First-principles data

alpha-MoCl3 | r²SCAN+rVV10 | site magnetic moment (max.) 1.63 Bohr magnetons | Js 0.00 T | ferromagnetic stabilization energy relative to the lowest competing magnetic order -209 meV per magnetic atom
Gd4Zr3O12 (P-1) | r²SCAN | site magnetic moment (max.) 6.84 Bohr magnetons | Js 0.00 T | ferromagnetic stabilization energy relative to the lowest competing magnetic order -3 meV per magnetic atom
Ca2TaMoO6 (P21/c) | r²SCAN | site magnetic moment (max.) 1.56 Bohr magnetons | Js 0.00 T | ferromagnetic stabilization energy relative to the lowest competing magnetic order -41 meV per magnetic atom
MgCrO2 (C2/m) | r²SCAN+U | site magnetic moment (max.) 3.00 Bohr magnetons | Js 0.00 T | ferromagnetic stabilization energy relative to the lowest competing magnetic order -164.2 meV per magnetic atom
NaMn2AsTe (I4mm) | r²SCAN | site magnetic moment (max.) 4.00 Bohr magnetons | Js 0.00 T | ferromagnetic stabilization energy relative to the lowest competing magnetic order -419 meV per magnetic atom
ZnFeS2 (P3m1) | r²SCAN | site magnetic moment (max.) 3.20 Bohr magnetons | Js 0.00 T | ferromagnetic stabilization energy relative to the lowest competing magnetic order -135 meV per magnetic atom
Sr10Mn7Re8O44 (P-3) | r²SCAN+U (remark: the magnetic order is undecided) | site magnetic moment (max.) 4.16 Bohr magnetons | Js 0.16 T | Fermi-level spin polarization magnitude 100 %
RbCoF4 (P4/mmm) | r²SCAN+U | site magnetic moment (max.) 3.09 Bohr magnetons | Js 0.00 T | ferromagnetic stabilization energy relative to the lowest competing magnetic order -139.2 meV per magnetic atom
Sr2MnP2 (Ibam) | r²SCAN | site magnetic moment (max.) 3.84 Bohr magnetons | Js 0.00 T | ferromagnetic stabilization energy relative to the lowest competing magnetic order -264 meV per magnetic atom
Cs2AgMnF6 (I4/mmm) | r²SCAN | site magnetic moment (max.) 3.28 Bohr magnetons | Js 0.27 T | ferromagnetic stabilization energy relative to the lowest competing magnetic order 5 meV per magnetic atom
K3NaW2Tc2O12 (P63/mmc) | r²SCAN+rVV10 | site magnetic moment (max.) 1.26 Bohr magnetons | Js 0.00 T | ferromagnetic stabilization energy relative to the lowest competing magnetic order -189 meV per magnetic atom
CuFeInO4 (Cm) | r²SCAN+U | site magnetic moment (max.) 3.83 Bohr magnetons | Js 0.00 T
Gd4Pt2Au7Ga7 (P-4m2) | r²SCAN | site magnetic moment (max.) 7.15 Bohr magnetons | Js 0.00 T | Fermi-level spin polarization magnitude 0.0 %
CsNaMnI4 (I222) | r²SCAN+U+rVV10 (remark: the magnetic order is undecided) | site magnetic moment (max.) 4.53 Bohr magnetons | Js 0.19 T | ferromagnetic stabilization energy relative to the lowest competing magnetic order 0.0 meV per magnetic atom
Cs5Co2F12 (Cmmm) | r²SCAN+U (remark: the magnetic order is undecided) | site magnetic moment (max.) 0.91 Bohr magnetons | Js 0.03 T | ferromagnetic stabilization energy relative to the lowest competing magnetic order 0.0 meV per magnetic atom
CoFeO2(OH)2 (Pm) | r²SCAN | site magnetic moment (max.) 3.73 Bohr magnetons | Js 0.00 T | ferromagnetic stabilization energy relative to the lowest competing magnetic order -62 meV per magnetic atom
NaCrH4 (P2_1) | HSE | site magnetic moment (max.) 2.16 Bohr magnetons | Js 0.00 T | ferromagnetic stabilization energy relative to the lowest competing magnetic order -100 meV per magnetic atom
RbLa2FeTe5 (I4/mcm) | GGA-PBE | site magnetic moment (max.) 3.24 Bohr magnetons | Js 0.00 T | Fermi-level spin polarization magnitude 0.0 % | ferromagnetic stabilization energy relative to the lowest competing magnetic order -69 meV per magnetic atom
CuFeF6 (P2_1/c) | r²SCAN | site magnetic moment (max.) 3.90 Bohr magnetons | Js 0.00 T | ferromagnetic stabilization energy relative to the lowest competing magnetic order -116 meV per magnetic atom
LaCrSbO6 (C2) | r²SCAN+U | site magnetic moment (max.) 1.69 Bohr magnetons | Js 0.00 T | ferromagnetic stabilization energy relative to the lowest competing magnetic order -1 meV per magnetic atom
CsFeGeO4 (Cc) | r²SCAN+U | site magnetic moment (max.) 3.68 Bohr magnetons | Js 0.00 T | ferromagnetic stabilization energy relative to the lowest competing magnetic order -212 meV per magnetic atom
Cr2MnCoP2 (Pmc21) | r²SCAN | site magnetic moment (max.) 2.68 Bohr magnetons | Js 0.00 T
Cs6Ni2O7 (C2/m) | r²SCAN | site magnetic moment (max.) 1.87 Bohr magnetons | Js 0.00 T | ferromagnetic stabilization energy relative to the lowest competing magnetic order -184 meV per magnetic atom
Mo2MnBe3 (P6_3/mmc) | r²SCAN | site magnetic moment (max.) 2.97 Bohr magnetons | Js 0.00 T | Fermi-level spin polarization magnitude 0.0 % | ferromagnetic stabilization energy relative to the lowest competing magnetic order -41 meV per magnetic atom
Ba2ScReO6 (Fm-3m) | r²SCAN | site magnetic moment (max.) 0.86 Bohr magnetons | Js 0.00 T | Fermi-level spin polarization magnitude 0.0 % | ferromagnetic stabilization energy relative to the lowest competing magnetic order -14.8 meV per magnetic atom; vs observed: ordered moment = 0.52 μB (powder, for Re, 6 K, elastic neutron scattering)
ScMoO2(OH)2 (Fdd2) | r²SCAN+U | site magnetic moment (max.) 1.75 Bohr magnetons | Js 0.00 T | ferromagnetic stabilization energy relative to the lowest competing magnetic order -4 meV per magnetic atom
MnHfO4 (P2/c) | r²SCAN+U | site magnetic moment (max.) 2.53 Bohr magnetons | Js 0.00 T | ferromagnetic stabilization energy relative to the lowest competing magnetic order -22 meV per magnetic atom
MnRuSn4 (I422) | r²SCAN (remark: the magnetic order is undecided) | site magnetic moment (max.) 3.55 Bohr magnetons | Js 0.00 T | Fermi-level spin polarization magnitude 0.0 % | ferromagnetic stabilization energy relative to the lowest competing magnetic order -1 meV per magnetic atom
CuMnF4 (P2_1) | r²SCAN+U | site magnetic moment (max.) 4.24 Bohr magnetons | Js 0.69 T
Na4FeO2F3 (R-3m) | r²SCAN+U (remark: the magnetic order is undecided) | site magnetic moment (max.) 4.05 Bohr magnetons | Js 0.52 T | ferromagnetic stabilization energy relative to the lowest competing magnetic order 0.0 meV per magnetic atom
Co2PdF6 (P42/mnm) | r²SCAN+U | site magnetic moment (max.) 2.63 Bohr magnetons | Js 0.00 T | ferromagnetic stabilization energy relative to the lowest competing magnetic order -23 meV per magnetic atom
CsGdPt6B2 (P6/mmm) | r²SCAN | site magnetic moment (max.) 7.04 Bohr magnetons | Js 0.00 T | Fermi-level spin polarization magnitude 0.0 % | ferromagnetic stabilization energy relative to the lowest competing magnetic order -1 meV per magnetic atom